First-principles data

[HSE06] Ag2Al2S2TeSe (space group P1), P1 order with 58% unlike pairs: energy per atom referenced to the P1-ordered phase with 67% unlike pairs = 76.89 meV per atom
[MACE-MPA-0 (machine-learned potential)] Al3 B1 Ga1 O8 (space group Cm): modulus of rigidity (Hill average) = 56.60 GPa, E_VRH = 145.1 GPa, Poisson's ratio (Voigt–Reuss–Hill average) = 0.282, polycrystalline longitudinal sound velocity = 7.096 km/s, polycrystalline transverse sound velocity = 3.912 km/s, Debye temperature from elastic constants = 602.5 K
[MACE-MPA-0 (machine-learned potential)] MnCu2 (space group Cmcm): bulk modulus B0 = 122 GPa
[AM05] Cu7 Zn1 (space group Fm-3m): V/N = 11.4 A^3/atom
[MACE-MPA-0 (machine-learned potential)] Gd2CoAl4Pb2 (space group I4/mmm) (remark: without LO-TO splitting): top zone-centre optical mode = 387 cm-1
[r2SCAN+D3(BJ)] P1 S2 (space group P-3m1): theoretical density = 2.963 g/cm^3, average nearest-neighbor distance ⟨dNN⟩ = 2.314 Å, unit cell dimension a = 3.259 Å, cell length c = 5.792 Å, mean distance d_avg of the 6 nearest atoms from the P site = 2.314 Å
[PBEsol+D3(BJ)] InGa4P4Sb (space group Imm2) (remark: doubtful: it includes the strain energy of another functional's geometry): formation enthalpy = -0.21 eV atom⁻¹
[WC] calcium dioxide (space group Fm-3m) (remark: doubtful: it includes the strain energy of another functional's geometry): total energy with respect to the I4/mmm structure = 664.5 meV per atom
[HSE06] Cd1 Pb1 Se4 Sn2 (space group Imma) (remark: doubtful: it includes the strain energy of another functional's geometry): ΔE relative to the P2/m configuration = -0.048 meV per atom
[r²SCAN] Ac1 Bi1 Cd2 O6 (space group R3): V/N = 15.3 A^3/atom
[SCAN] Ag2ReCl6 (space group Fm-3m): total magnetic moment per atom = 0.33 Bohr magnetons per atom
[PET-OMat-S (machine-learned potential)] Co2 Ni8 Rh1 (space group C2/m): formation enthalpy = 0.00 eV atom⁻¹
[PBEsol] Nb3 W5 (space group Im-3m), -2.4% biaxial strain in the (001) plane: V/N = 15.8 A^3/atom
[PET-OMAD-S (machine-learned potential)] Ag1 S2 Y1 (space group C2/m): formation enthalpy = -1.37 eV atom⁻¹
[r2SCAN+rVV10] Ge6 Se3 Sn1 Te4 (space group R3m), +1.5% biaxial strain in the (0001) plane: calculated band gap = 0.35 eV
[r2SCAN+rVV10] Ge1 S1 Sc4 Te6 (space group P-3m1): theoretical density = 5.200 g/cm^3, average nearest-neighbor distance ⟨dNN⟩ = 2.851 Å, unit cell dimension a = 4.060 Å, mean distance d_avg of the 6 nearest atoms from the Sc site = 2.880 Å
[r2SCAN+rVV10] Al2 As1 B2 N3 (space group P3m1): theoretical density = 3.057 g/cm^3, average nearest-neighbor distance ⟨dNN⟩ = 1.881 Å, unit cell dimension a = 2.729 Å, cell length c = 16.22 Å, mean first-shell distance ⟨R⟩ for the Al site = 2.512 Å
[r2SCAN+rVV10] ordered Sn₀.₇₅Si₀.₇₅Ge₀.₅C (space group P3m1), at 4 GPa: V/N = 16.0 A^3/atom
[MACE-MPA-0 (machine-learned potential)] Ag2 Ni1 O2 Se2 Sr2 (space group I4/mmm): modulus of rigidity (Hill average) = 26.13 GPa, E_VRH = 64.82 GPa, single-crystal elastic constant C11 = 93.08 GPa, single-crystal elastic constant C12 = 38.21 GPa, single-crystal elastic constant C13 = 24.41 GPa, single-crystal elastic constant C33 = 45.07 GPa
[LDA+SOC] Hg1 V1 (space group R-3m) (remark: not the ground state): total magnetic moment per atom = 0.00 Bohr magnetons per atom
[mBEEF] Hf1 S1 Se1 (space group C2/m), at 6 GPa: CBM effective mass = 0.49 m_0
[r²SCAN] Bi1 Ga2 Sr2 (space group Cmmm): DOS near EF (about ±0.2 eV) = 0.498 states/eV per atom
[r²SCAN] Au6 Ni1 V1 (space group P4/mmm): total magnetic moment per atom = 0.00 Bohr magnetons per atom
[PET-OMat-S (machine-learned potential)] Cu1 Fe1 Ir6 (space group P4/mmm), -2.4% uniaxial strain along [110]: V/N = 13.7 A^3/atom
[PBEsol] aluminum orthoarsenate (space group C222₁): V/N = 15.5 A^3/atom [lab value: AlAsO4 (P3121): volume 13.68 Å³/atom (diffraction)]
[M06-SX] Mg2 Pb1 Se4 Sn1 (space group P2/m): calculated band gap = 1.12 eV
[PBEsol] Au1 P1 Te1 (space group Cm), +1.2% uniaxial strain along [010] (remark: doubtful: the k-mesh, or the interpolation on it, may be too coarse): DOS near EF (about ±0.2 eV) = 0.304 states/eV per atom
[SevenNet-0 (machine-learned potential)] Ag1 As1 O4 Zn1 (space group I-4): modulus of rigidity (Hill average) = 16.88 GPa, E_VRH = 45.16 GPa, single-crystal elastic constant C11 = 77.37 GPa, single-crystal elastic constant C12 = 48.61 GPa, single-crystal elastic constant C13 = 37.11 GPa, single-crystal elastic constant C33 = 45.00 GPa
[rVV10] In2PAs (space group P4/mmm): DOS near EF (about ±0.2 eV) = 0.542 states/eV per atom, mean Fermi velocity ⟨vF⟩ = 6.689 10⁵ m/s
[PET-OMat-S (machine-learned potential)] ordered GaSbTe₂.₅Se₀.₅ (space group P1): V/N = 34.8 A^3/atom
[r²SCAN] Al1 Co2 (space group P6₃/mmc): theoretical density = 6.852 g/cm^3, average nearest-neighbor distance ⟨dNN⟩ = 2.382 Å, unit cell dimension a = 4.078 Å, cell length c = 4.875 Å, mean first-shell distance ⟨R⟩ for the Co site = 2.581 Å
[HSE06] Ga1 Se2 (space group P1), +2.4% uniaxial strain along [100], other dimensions held: calculated direct gap Eg,dir = 1.536 eV, direction-averaged hole mass mh (harmonic mean) = 0.780 m_0